First-principles data

According to PBEsol, a slab model of the (10-10) surface of AlAs (thickness ≈ 14 Å, Sb substituted for the outermost As) has an E_vac − E_VBM of 4.46 eV.
According to r²SCAN, the wurtzite CdO(11-20) surface (slab thickness = 3.6 Å) has an E_vac − E_VBM of 5.85 eV.
According to WC, the 2H-InAs(10-10) surface (slab thickness = 7.5 Å) has an E_vac − E_VBM of 4.93 eV. Experiment gives InAs (F-43m) an ionisation energy of 5.31 eV (photothreshold).
At the revPBE+D3(BJ) level, an ultrathin sheet of InS in R3m (4-layer slab) (remark: doubtful) shows an E_vac − E_VBM of 5.96 eV.
According to PBEsol, the beta-Ge3N4(0001) surface in P6_3/m (slab thickness = 7.7 Å) has an E_vac − E_VBM of 6.00 eV.
According to PBEsol, the Sc2InN3(10-10) surface in P-3m1 (slab thickness = 11.2 Å) has an E_vac − E_VBM of 3.73 eV.
At the PBEsol level, the (100) surface of Ba2CaB2O6 in C2/m (12.6 Å film) shows an E_vac − E_VBM of 4.09 eV.
According to HSE06@PBE, an ultrathin sheet of tetragonal BiOCl in P4/nmm (2-layer slab) has an E_vac − E_VBM of 8.20 eV.
According to PBEsol, an ultrathin sheet of CoNiBr4 in C2/m (2-layer slab) has an E_vac − E_VBM of 5.78 eV.
At the PBE level, the Al4P3As(11-20) surface in R3m (slab thickness = 9.8 Å) shows an E_vac − E_VBM of 5.56 eV.
According to HSE06, the SnS2(001) surface in Fd-3m (slab thickness = 7.8 Å) has an E_vac − E_VBM of 6.59 eV. In the lab, SnS2 (2H polytype, hexagonal layered, P-3m1) shows an ionisation energy of 6.44 eV (single crystal, (001) face, 300 K, XPS valence band and secondary electron cut-off).
At the PBEsol level, the PbSO3(001) surface in Pnma (slab thickness = 13.5 Å) shows an E_vac − E_VBM of 6.08 eV.
At the r²SCAN+D4 level, a slab model of the (001) surface of SrH2 (thickness ≈ 14 Å, Br substituted for the outermost H) shows an E_vac − E_VBM of 6.20 eV.
According to PBE, the B1 SrO(110) surface (slab thickness = 7.2 Å) has an E_vac − E_VBM of 3.16 eV.
At the PBE level, an ultrathin sheet of HfTiSiGeTe8 (remark: doubtful) shows an E_vac − E_VBM of 4.66 eV.
At the r²SCAN level, the TaAs(100) surface in I4_1md (slab thickness = 3.5 Å) shows an E_vac − E_VBM of 4.99 eV.